With PBEsol, we obtain for CaMg2S3 (C2/m) a cell volume per atom of 19 Å^3/atom.
Calculations on alpha-silver gallium oxide with r2SCAN+D3(BJ) yield a computed band gap of 1.1 eV. Experiment gives it an optical gap of 2.38 eV (optical onset).